First-principles data

the barium tin titanium oxide Ba2SnTiO6 in Fm-3m (at 5 GPa) was studied in r2SCAN, where its volume equals 13.1 Å³ per atom. Within SCAN, Ge3NbO8 in P-4m2 (remark: doubtful) is found to have a density of states within about 0.4 eV of the Fermi level of 0.203 states/eV per atom. the rubidium palladium selenide Rb2Pd3Se4 in Fddd was studied in PET-MAD-S 1.6 (machine-learned potential), where its volume equals 27.3 Å³ per atom. the zinc indium hafnium oxide ZnIn2HfO6 in P-6m2 was studied in SevenNet-l3i5 (machine-learned potential) (remark: without LO-TO splitting), where its highest zone-center phonon frequency equals 684 cm⁻¹. ordered GeS0.25Se0.75 in Pm (+2% uniaxial strain along [100]) was studied in rev-vdW-DF2, where its volume equals 23.1 Å³ per atom. Within PBEsol, ordered Cd0.25Zn0.75S0.75Se0.25 in P3m1 (remark: doubtful) is found to have a static dielectric constant of 9.6. cobalt monoselenide in P63/mmc (-3.6% uniaxial strain along [0001]) was studied in PBEsol, where its mean transverse strain equals 1.133 %. Within rev-vdW-DF2, SnGeSSe in Pm is found to have a mean electron effective mass of 0.31 electron masses. ordered GaTe0.5Se0.5 in P3m1 (+0.8% uniaxial strain along [11-20]) was studied in PBE+D3(BJ), where its lattice constant c equals 32.33 Å, its density equals 5.261 g/cm³, its mean distance to the nearest neighbour equals 2.517 Å, its shortest distance from Ga to its first shell of neighbours equals 2.440 Å, its longest distance from Ga to its first shell of neighbours equals 2.647 Å and its mean transverse strain equals -0.191 %. Within LDA, D022 vanadium trialuminide (remark: without LO-TO splitting) is found to have a highest zone-center phonon frequency of 396 cm⁻¹. Within LDA, the potassium bismuth oxide KBiO2 in R-3m is found to have an elastic constant C13 of 51.82 GPa, an elastic constant C33 of 119.9 GPa, an elastic constant C44 of 40.13 GPa, a Poisson's ratio (Hill average) of 0.278, a longitudinal speed of sound in a polycrystal of 4.482 km/s and a transverse speed of sound in a polycrystal of 2.486 km/s. ordered Na0.5K0.5TaO3 in R3 (at 2 GPa) was studied in PBEsol (remark: doubtful), where its hole mass (harmonic mean over directions) equals 1.851 m_e. lithium metaarsenite in R-3m (on the lattice of LiSbO2) was studied in PBE0@PBE, where its calculated band gap equals 2.20 eV. Within r²SCAN+rVV10, ordered Mo0.75W0.25S2 in Imm2 (remark: doubtful) is found to have a mean electron effective mass of 0.61 electron masses. ordered In0.75Ga0.25Se in Pm (-3.6% uniaxial strain along [100]) was studied in r²SCAN+D4, where its mean electron effective mass equals 0.13 electron masses. Within r2SCAN, TiSSe in P63mc (remark: doubtful: it includes the strain energy of another functional's geometry) is found to have a formation energy of -1.23 eV per atom. Within PET-OMAD-S (machine-learned potential), ZrTiSi2 in Pmmn is found to have a lowest optical phonon at the zone centre (negative if imaginary) of -76.57 cm⁻¹. Within PBE, BeZnS2 in P3m1 (remark: without LO-TO splitting) is found to have a highest zone-center phonon frequency of 550 cm⁻¹. Within LDA, the bismuth niobium carbide BiNbC2 in P63mc is found to have a volume of 18.6 Å³ per atom. Mo12Pt2AgAl intermetallic in P2/m (-3% biaxial strain in the (010) plane) was studied in PBE, where its volume equals 15.1 Å³ per atom. ordered MgS0.8Te0.2 in I-4m2 was studied in PBE, where its hole mass (harmonic mean over directions) equals 0.631 m_e. In the lab, Si3N4 (P63/m) shows a volume of 10.40 Å³/atom (295 K, diffraction). Within PET-MAD-S 1.6+D3(BJ) (machine-learned potential), willemite-II Si3N4 in I-43d is found to have a volume of 9.5 Å³ per atom. Within CHGNet 0.3.0 (machine-learned potential), B3Al2Sb5 in I-4m2 (+1% biaxial strain in the (001) plane) (remark: doubtful: it relaxed to a cell whose proportions differ from the given one's by over 8%) is found to have a volume of 22.2 Å³ per atom. ZrTa3Si4C8 in I-4m2 was studied in PBEsol, where its density equals 7.013 g/cm³, its mean distance to the nearest neighbour equals 1.965 Å, its lattice constant a equals 6.457 Å, its lattice constant c equals 9.571 Å and its mean distance from the Zr site to its 4 nearest neighbours equals 2.155 Å. ordered Sc0.75Al0.25N in P4/mmm (+2.4% uniaxial strain along [110]) was studied in PBEsol, where its lattice constant a equals 3.142 Å, its lattice constant c equals 8.671 Å, its density equals 4.228 g/cm³, its mean distance to the nearest neighbour equals 2.107 Å, its shortest distance from Sc to its first shell of neighbours equals 2.097 Å and its longest distance from Sc to its first shell of neighbours equals 2.273 Å. Within PBEsol, the lead tin selenide Pb4SnSe5 in I4/mmm (+3% biaxial strain in the (001) plane) is found to have an energy relative to the unstrained cell of 20.29 meV/atom and a mean in-plane stress, positive in tension of 3.590 GPa. ordered NbS0.75Se0.75Te0.5 in P3m1 was studied in rev-vdW-DF2, where its volume equals 22.1 Å³ per atom. Within LDA, zinc-blende aluminum monophosphide (-4.5% uniaxial strain along [110], other dimensions held) is found to have an energy relative to the unstrained cell of 22.02 meV/atom and a uniaxial stress, positive in tension of -8.073 GPa. Within PBE, the molybdenum telluride Mo3Te in Fm-3m is found to have a density of states within about 0.2 eV of the Fermi level of 1.309 states/eV per atom. Within r2SCAN, ordered Hf0.5Zr0.5TaSi2 in Pmm2 (+2% biaxial strain in the (001) plane) (remark: doubtful) is found to have an energy relative to the unstrained cell of 8.868 meV/atom. Within PBE, the hafnium niobium nitride HfNbN2 in Pmma is found to have a density of states within about 0.4 eV of the Fermi level of 0.400 states/eV per atom and an energy relative to the P-6m2 order of -2.348 meV/atom. Within PBEsol, SnSi5C6 in P3m1 is found to have a hole mass (harmonic mean over directions) of 0.607 m_e.